r2SCAN run on Pt2NiAgCo8 in P2/m, +2% uniaxial strain parallel to [010] finished: magnetization M = 1.41 μB per atom
BEEF-vdW run on Mo2In2C in P6_3/mmc finished: volume = 17.1 Å3/atom
r2SCAN run on ZrTaMo6 in Amm2 finished: bulk modulus B = 233 GPa
PBEsol run on Fe3RuNi8 in C2/m finished: volume = 10.9 Å3/atom
LAK run on Ga4Se3S2 in C2/m (remark: doubtful: it includes the strain energy of another functional's geometry) finished: heat of formation = -0.45 eV/atom
PBEsol run on MnPd in P4/mmm, at 3 GPa (remark: not the ground state; doubtful) finished: unit-cell parameter c = 3.416 angstrom, distance from manganese to the furthest atom in its first coordination sphere = 2.879 angstrom [experiment: MnPd (P4/mmm) at ambient pressure: a = 2.877, c = 3.585 Å (diffraction)]
PBEsol+DMFT run on Ta2MoPd9 in P4/mmm, biaxial ε∥ = +3.6%, (001) plane finished: largest screened d-shell local moment in the paramagnetic phase = 3.185 μ_B, maximum short-time (τ = 0) d-shell moment = 3.452 μ_B
LDA run on ZrWCSi in R3m (remark: doubtful: it includes the strain energy of another functional's geometry) finished: heat of formation = -0.38 eV/atom
r2SCAN-L run on Sc2SbSe in R-3m, biaxial ε∥ = -1.2%, (11-20) plane finished: N(E) within ~0.2 eV of EF = 0.506 states/eV per atom, average band velocity magnitude at EF = 4.690 10⁵ m/s
HSE06 run on Na2SnTe3 in Cmc2_1 finished: computed energy band gap = 1.78 eV
MS1 run on In2Al3P4Sb in Imm2 finished: mh* (harmonic average over directions) = 0.367 m_0
HSE06 run on Ta3V4 in I4/mmm finished: volume = 15.3 Å3/atom